With DFT (r2SCAN), we obtain for GeSi3 (space group Pmmn) (+3% biaxial strain in the (001) plane) a V/N of 21.5 Å3/atom. Calculations on tetragonal AgGaCl4 (space group I-4, tetragonal) with BEEF-vdW (remark: doubtful: it relaxed to a cell whose proportions differ from the given one's by over 8%) yield a V/N of 31.1 Å3/atom. With r2SCAN+SOC, we obtain for BaRh3Sn2 (space group P6/mmm) a V/N of 21.1 Å3/atom. With PET-OMat-S (machine-learned potential), we obtain for cubic CrAg3S4 (space group P-43m, cubic) a V/N of 27.7 Å3/atom. Calculations on AuBe5-type ZrNi5 (space group F-43m, cubic) with hybrid DFT (HSE06) yield a V/N of 12.4 Å3/atom. Calculations on BeCu2GeSe3S (space group Cm) with DFT (r2SCAN) yield a V/N of 19.5 Å3/atom. Calculations on CaMg2S3 (space group P-3m1) with PBEsol+D3(BJ) yield a V/N of 18.3 Å3/atom. Calculations on tetragonal Mg4ZnAl (space group I422, tetragonal) with hybrid DFT (HSE06) yield a V/N of 20.7 Å3/atom. When unstrained CdO (Fm-3m) is measured, the volume is 12.94 Å³/atom (diffraction). Calculations on rocksalt CdO (-0.8% biaxial strain in the (001) plane) with PET-OMAD-S (machine-learned potential) yield a V/N of 12.9 Å3/atom. As measured, CuInSe2 (I-42d) has a volume of 24.26 Å³/atom (diffraction). Calculations on chalcopyrite CuInSe2 (space group I-42d, tetragonal) with DFT-LDA yield a V/N of 23.3 Å3/atom. With EAM (force field), we obtain for orthorhombic Ti4AuAg (space group Cmmm, orthorhombic) (remark: doubtful: it relaxed to a cell whose proportions differ from the given one's by over 8%) a V/N of 17.9 Å3/atom. Calculations on trigonal PdAuSn2 (space group P-3m1, trigonal) with DFT (r2SCAN) yield a V/N of 21.3 Å3/atom. With DFT (PBEsol), we obtain for CsAgC2 (space group P4/mmm) a V/N of 29.5 Å3/atom. With PBEsol0+SOC, we obtain for Cd2Zn2SeTe3 (space group R3m) a V/N of 29.4 Å3/atom. Calculations on triclinic Ta2AsP3 (space group P1, triclinic) with DFT (PBEsol) yield a V/N of 16.1 Å3/atom. Calculations on trigonal In4N3P (space group P3m1, trigonal) with MS1 yield a V/N of 18.0 Å3/atom. Calculations on cubic Zn4OTe3 (space group P-43m, cubic) (-1.5% biaxial strain in the (001) plane) with AM05 yield a V/N of 23.0 Å3/atom. Experimentally, Ag3PS4 (Pmn21) has a volume of 21.32 Å³/atom (diffraction). Calculations on cubic Ag3PS4 (space group P-43m, cubic) with BLYP yield a V/N of 24.5 Å3/atom. When Se (P3121) is measured, the volume is 27.10 Å³/atom (diffraction). With rev-vdW-DF2, we obtain for trigonal Se (space group P3121) a V/N of 25.4 Å3/atom. Calculations on orthorhombic Li3Ti3Ir3SnSi2 (space group Imm2, orthorhombic) (+2.25% biaxial strain in the (100) plane) with r2SCAN+D3(BJ)-ATM+SOC yield a V/N of 14.2 Å3/atom. Calculations on Mg2SnO4 (space group Cmc21) (at 5 GPa) with DFT (r2SCAN) yield a V/N of 10.3 Å3/atom. With DFT (PBEsol), we obtain for rhombohedral MgCd3S2Se2 (space group R3m, rhombohedral) (+1% biaxial strain in the (0001) plane) a V/N of 20.7 Å3/atom. Measurements on CuAlS2 (I-42d) find a volume of 18.57 Å³/atom (diffraction). Calculations on chalcopyrite CuAlS2 (space group I-42d) with TPSSh yield a V/N of 18.6 Å3/atom. Calculations on orthorhombic MgInIBrCl (space group Pmmm, orthorhombic) with BEEF-vdW yield a V/N of 32.2 Å3/atom.